Computed values

formula & symmetry & system & functional & remark & result & experiment \\
\hline
Ba2MgCu3As4 & P-4m2 & neutral Cu vacancy (4-fold site), 30-atom cell & r²SCAN+rVV10+SOC & - & electronic DOS in a window of about ±0.4 eV centered on the Fermi energy 0.313 states/eV per atom & - \\
ordered Hf0.75Zr0.25Co & R-3m & neutral cobalt-on-zirconium antisite, 32-atom simulation cell & r²SCAN+rVV10 & - & electronic DOS in a window of about ±0.4 eV centered on the Fermi energy 0.419 states/eV per atom; spin polarization P close to the Fermi level 63.72 %; net μ_spin per cell 17.24 Bohr magnetons; maximum site-projected spin moment 2.149 Bohr magnetons & - \\
Cu2Sb-type AlMnGe & - & cobalt-for-aluminum substitution, 12.5% Co substitution & LDA & - & electronic DOS in a window of about ±0.4 eV centered on the Fermi energy 0.491 states/eV per atom; spin polarization P close to the Fermi level -2.86 %; net μ_spin per cell 19.19 Bohr magnetons; maximum site-projected spin moment 2.412 Bohr magnetons & - \\
Ta2W3Mo2 & C2/m & - & OFR2 & - & electronic DOS in a window of about ±0.4 eV centered on the Fermi energy 0.546 states/eV per atom & - \\
monoclinic WP2 & - & chlorine-for-phosphorus substitution (8-fold site), 12.5% Cl substitution & GGA-PBEsol & - & electronic DOS in a window of about ±0.4 eV centered on the Fermi energy 0.340 states/eV per atom & - \\
PtLaAs & P63/mmc & - & r²SCAN+D3(BJ) & - & electronic DOS in a window of about ±0.4 eV centered on the Fermi energy 0.303 states/eV per atom & - \\
Al2MnFe & P4/mmm & - & r²SCAN+rVV10 & doubtful: it relaxed to a cell whose proportions differ from the given one's by over 8% & electronic DOS in a window of about ±0.4 eV centered on the Fermi energy 0.649 states/eV per atom; spin polarization P close to the Fermi level -50.42 %; maximum site-projected spin moment 3.355 Bohr magnetons & - \\
HfTa2N & P4/nmm & Zr substituting for Hf, 1 in 8 & HISS & - & electronic DOS in a window of about ±0.4 eV centered on the Fermi energy 0.418 states/eV per atom & - \\
AlTi2Sr3O9 & P-3m1 & - & WC & - & electronic DOS in a window of about ±0.4 eV centered on the Fermi energy 0.367 states/eV per atom & - \\
Zn4Ag3MgBa2 & P-4m2 & neutral silver-on-zinc antisite (site 2 of 3), 30-atom simulation cell & HSEsol & - & electronic DOS in a window of about ±0.4 eV centered on the Fermi energy 0.467 states/eV per atom & - \\
Pd3Pt3Hf2 & P63/mmc & neutral platinum-on-palladium antisite, 32-atom simulation cell & GGA-PBEsol & - & electronic DOS in a window of about ±0.4 eV centered on the Fermi energy 0.176 states/eV per atom & - \\
Nb2W2SeTe7 & P3m1 & Bi substituting for Te (site 6 of 7), 1 in 21 & rev-vdW-DF2 & - & electronic DOS in a window of about ±0.4 eV centered on the Fermi energy 0.529 states/eV per atom & - \\
LaPdCuZn & R3m & neutral Cu-on-Pd antisite, 32-atom cell & GGA-PBEsol & - & electronic DOS in a window of about ±0.4 eV centered on the Fermi energy 0.607 states/eV per atom & - \\
Sn3PtS5Te3 & Cm & neutral S vacancy (site 5 of 5), 24-atom cell & rVV10 & - & electronic DOS in a window of about ±0.4 eV centered on the Fermi energy 0.247 states/eV per atom & - \\
TbC3O6H3 & R3m & - & r²SCAN & - & electronic DOS in a window of about ±0.4 eV centered on the Fermi energy 0.212 states/eV per atom; spin polarization P close to the Fermi level -100 %; maximum site-projected spin moment 5.831 Bohr magnetons & ordered moment = 8.86 μB (for Tb, 1.5 K, neutron powder diffraction in a 3 T field) \\
CaCuO2 & P4/mmm & Hf substituting for Ca, 1 in 8 & GGA-PBEsol & - & electronic DOS in a window of about ±0.4 eV centered on the Fermi energy 0.162 states/eV per atom & - \\
Cu2AgY5 & I4/mcm & - & r²SCAN+SOC & - & electronic DOS in a window of about ±0.4 eV centered on the Fermi energy 1.105 states/eV per atom & - \\
MoNb5Ti2 & I4/mmm & - & TM & - & electronic DOS in a window of about ±0.4 eV centered on the Fermi energy 1.449 states/eV per atom & - \\
V3Cr3Pd2 & R32 & - & PBEsol+SOC & - & electronic DOS in a window of about ±0.4 eV centered on the Fermi energy 1.256 states/eV per atom; maximum site-projected spin moment 1.164 Bohr magnetons; max. abs. orbital moment on a single atom 0.007 Bohr magnetons; ΔE_mix vs. Pm-3n V3Pd and Pm-3n Cr3Pd -5.898 meV atom⁻¹ & - \\
Zr6HfSc & P-6m2 & tungsten-for-zirconium substitution (site 1 of 2), on 1 of 18 sublattice sites & HSE12 & - & electronic DOS in a window of about ±0.4 eV centered on the Fermi energy 0.533 states/eV per atom & - \\
Ga2Zr5Sb & Fmmm & tin-for-antimony substitution, on 1 of 4 sublattice sites & r²SCAN & - & electronic DOS in a window of about ±0.4 eV centered on the Fermi energy 1.073 states/eV per atom & - \\
WGe2 & I4/mmm & - & r²SCAN+D3(BJ)-ATM & - & electronic DOS in a window of about ±0.4 eV centered on the Fermi energy 0.220 states/eV per atom & - \\
PdAgS4 & P2/c & neutral S-on-Pd antisite, 24-atom cell & HSE & doubtful: the cell's symmetry or starting geometry may have kept it from a lower structure & electronic DOS in a window of about ±0.4 eV centered on the Fermi energy 0.402 states/eV per atom & - \\
ZrSc3O6 & P21/m & neutral vacant oxygen site (site 2 of 6), 40-atom simulation cell & r²SCAN & - & electronic DOS in a window of about ±0.4 eV centered on the Fermi energy 0.105 states/eV per atom & - \\
AlCu2Pt & I-4m2 & - & GGA-PBEsol & - & electronic DOS in a window of about ±0.4 eV centered on the Fermi energy 0.342 states/eV per atom & - \\
Ni4YbP2 & P42/mnm & neutral vacant nickel site, 28-atom simulation cell & LDA & - & electronic DOS in a window of about ±0.4 eV centered on the Fermi energy 0.693 states/eV per atom & - \\
NiRhScSi3 & C2/m & tin-for-silicon substitution (3-fold site), on 1 of 24 sublattice sites & GGA-PBEsol & - & electronic DOS in a window of about ±0.4 eV centered on the Fermi energy 0.378 states/eV per atom & - \\
Ti2IrRh9 & P4/mmm & neutral Ti-on-Ir antisite, 48-atom cell & MS-PBEl & - & electronic DOS in a window of about ±0.4 eV centered on the Fermi energy 0.765 states/eV per atom & - \\
LaZr2Ga2 & I4/mmm & neutral La interstitial, 25-atom cell & r²SCAN & - & electronic DOS in a window of about ±0.4 eV centered on the Fermi energy 0.871 states/eV per atom & - \\
IrRuSrO6 & P312 & - & GGA-PBEsol & - & electronic DOS in a window of about ±0.4 eV centered on the Fermi energy 0.581 states/eV per atom; spin polarization P close to the Fermi level 13.02 %; maximum site-projected spin moment 0.668 Bohr magnetons & - \\
AlPdPt2 & Fmmm & neutral palladium-on-platinum antisite (12-fold site), 32-atom simulation cell & r²SCAN & - & electronic DOS in a window of about ±0.4 eV centered on the Fermi energy 0.527 states/eV per atom & - \\
RuNi & P3m1 & - & MS2 & - & electronic DOS in a window of about ±0.4 eV centered on the Fermi energy 1.204 states/eV per atom & - \\